Simulation summary

formula  space group  case  method  remark  result  expt.
AlIn3O6  R3  +1.6% biaxial strain in the (0001) plane, other dimensions held  PET-OMat-S (machine-learned potential)  -  energy relative to the unstrained cell 7.854 meV/atom; mean in-plane stress, positive in tension 6.363 GPa  -
CuMg4As3  P-6m2  at 6 GPa  GGA-PBEsol  -  lattice constant a 4.488 Å; lattice constant c 8.399 Å; density 4.370 g/cm³; mean distance to the nearest neighbour 2.613 Å; shortest distance from As to its first shell of neighbours 2.515 Å; longest distance from As to its first shell of neighbours 2.592 Å  -
Ga2AsP  Cm  +1% uniaxial strain parallel to [001]  GFN1-xTB (tight binding)  -  volume 23.3 Å³/atom  -
TlIn  Fd-3m  -  GGA-PBE  -  volume 28.9 Å³/atom  -
HfMoN2F2  P-4m2  -  revPBE  -  largest spin moment on one atom 1.757 μB  -
CsCl-type LaAg  Pm-3m  -  optB88-vdW  without LO-TO splitting  highest zone-center phonon 98 cm-1  -
CdCl2-type manganese(II) chloride  -  -  rVV10  not the ground state; without LO-TO splitting  highest zone-center phonon 239 cm-1  highest zone-centre phonon 234.5 cm⁻¹ (298 K, A1g mode, Raman)
Si2GeSn  Pmm2  shear strain of +3% between the [100] and [001] directions  GGA-PBEsol  -  mean distance to the nearest neighbour 2.440 Å; shortest distance from Ge to its first shell of neighbours 2.431 Å; longest distance from Ge to its first shell of neighbours 2.611 Å  -
Co3Ir2Si10  R-3m  -2.4% biaxial strain in (010), no Poisson relaxation  GGA-PBE  -  density of states within about 0.4 eV of the Fermi level 0.308 states/eV per atom  -
wurtzite GaP  P63mc  -  r²SCAN  -  elastic constant C13 34.23 GPa; elastic constant C33 201.9 GPa; elastic constant C44 47.30 GPa; Poisson's ratio (Hill average) 0.231; Vickers hardness (empirical estimate) 8.747 GPa; longitudinal speed of sound in a polycrystal 6.329 km/s  GaP (F-43m): Poisson's ratio 0.305 (298 K), longitudinal speed of sound 6.32 km/s (298 K); GaP (zincblende, F-43m): hardness 940 kgf/mm²
W2SSe3  P-6m2  P-6m2 order with 20% unlike pairs  GFN1-xTB (tight binding)  -  energy relative to the P-3m1 order with 20% unlike pairs 0.718 meV/atom  -
Ti2Mo2CN  I-4m2  external pressure of 3 GPa  r²SCAN  -  lattice constant a 4.230 Å; lattice constant c 8.370 Å; density 6.956 g/cm³; mean distance to the nearest neighbour 2.018 Å; shortest distance from Ti to its first shell of neighbours 2.042 Å; longest distance from Ti to its first shell of neighbours 2.115 Å  -
WMoS2Se2  P3m1  biaxial ε∥ = +1.5%, (0001) plane  PBE+D3(BJ)  -  calculated smallest direct gap 1.282 eV  WMoS2Se2 (alloy, P63/mmc): optical gap 1.74 eV (nanostructure, UV-Vis absorbance)
Pb2TiSnO6  Pmm2  -2.4% biaxial strain in the (001) plane  GGA-PBEsol  -  energy relative to the unstrained cell 8.354 meV/atom; mean in-plane stress, positive in tension -2.713 GPa  -
CdSnTe2  Cmmm  shear strain of +4.5% between the [010] and [001] directions  SevenNet-l3i5 (machine-learned potential)  -  energy relative to the unstrained cell 2.682 meV/atom; shear stress 0.618 GPa  -
HZO  I41/a  +4.5% biaxial strain in (001), no Poisson relaxation  GGA-PBEsol  -  lowest optical phonon at the zone centre (negative if imaginary) -93.83 cm⁻¹; mean electronic relative permittivity 5.426; long-wavelength refractive index (mean over directions) 2.329; birefringence (extraordinary less ordinary index) -0.219  -